crystal  space group  system  method  result  measured
tetragonal Mg2PdAg  P4/mmm  biaxial ε∥ = +3.6%, (110) plane  PET-OMat-S (machine-learned potential)  lowest zone-centre optic mode frequency (negative when imaginary) 73.58 cm-1  -
CuAu-ordered GaAlAs2  -  biaxial ε∥ = -1%, (001) plane  WC  calculated electronic band gap 0.78 eV  -
A15 Ta3Sn  -  biaxial ε∥ = -1.2%, (001) plane  MACE-MPA-0 (machine-learned potential)  atomic volume 18.3 Å3/atom  unstrained Ta3Sn (Pm-3n): volume = 18.36 Å³/atom (diffraction)
cubic V2MnSi  Fm-3m  -  PBEsol  crystal density 6.371 g cm⁻³; average distance from each atom to its closest neighbor 2.501 Å; unit cell dimension a 5.777 Å; average distance from the V site to its 8 nearest neighbors 2.501 Å  -